Simulation summary

formula, space group, system, theory, result, experiment
Be₂Cd₄ZnHgSe₈, "Cm, no. 8", -, PET-OMAD-S (machine-learned potential), shear modulus (Hill average) 19.47 GPa; Young's modulus (Hill average) 52.28 GPa; highest zone-centre vibration of the computed cell 473.6 cm⁻¹; energy of mixing from BeCd2ZnSe4 and BeCd2HgSe4 in the Pm structure 1.844 meV/atom, -
ordered In₀.₂Ga₀.₈As(100) surface, "I-4, no. 82", 18.2 Å film, DFT (PBEsol), ionization energy 4.95 eV, -
Ga₂AlAs₃, "P2, no. 3", "Si_As defect (next to 2 Al and 2 Ga), 1 in 12", DFT (PBE), substitution energy 1.68 eV, -
TiZrCN, R3m, "P substituting for C, 1 in 7", DFT (PBEsol), substitution energy 0.88 eV, -
NbWS4, P-6m2, "neutral Nb-on-W antisite, 24-atom cell", PBE+D3(BJ), mean outward shift of the defect site's first shell of neighbours 0.028 Å; largest shift of a host atom 0.030 Å, -
MoSeS, P-3m1, -, HSE06 hybrid DFT, theoretical widest gap near the Fermi level 1.171 eV; theoretical gap between filled and empty levels 1.171 eV, "MoSeS (P3m1): optical gap 1.78 eV (film, 1 layer, 0 K, photoluminescence of the neutral exciton)"
ordered AlP₀.₅As₀.₅, "R3m, no. 160", "Mg_Al defect (next to 3 As and 1 P), 1 in 14", DFT (PBEsol), lattice constant a 3.938 Å; lattice constant c 19.58 Å; mean distance from the doped site to its 4 nearest neighbours 2.534 Å; change in volume per atom 0.944 %, -
Hf3TaSi8, C222, "neutral Hf vacancy (next to 2 Hf, 10 Si and 2 Ta), 24-atom cell", r2SCAN meta-GGA, density of states within about 0.4 eV of the Fermi level 0.317 states/eV per atom, -
ScZnInO4, R3m, "neutral Zn-on-Sc antisite, 28-atom cell, from the pure elements", MACE-MPA-0 (machine-learned potential), formation energy 5.30 eV, -
SrMg₂CO(11-20) surface, "P3m1, no. 156", 5.6 Å film, DFT (PBEsol), work function 3.13 eV, -
ordered Mg₀.₅Zn₀.₅O, "P-4m2, no. 115", "V_Zn⁰ defect, 32-atom cell", DFT-LDA, net spin moment of the cell 2 μB; largest spin moment on one atom 0.245 μB, -
NbSi2C3, P3m1, "(11-20) surface, 6.3 Å film", DFT-LDA, ionization energy 4.31 eV, -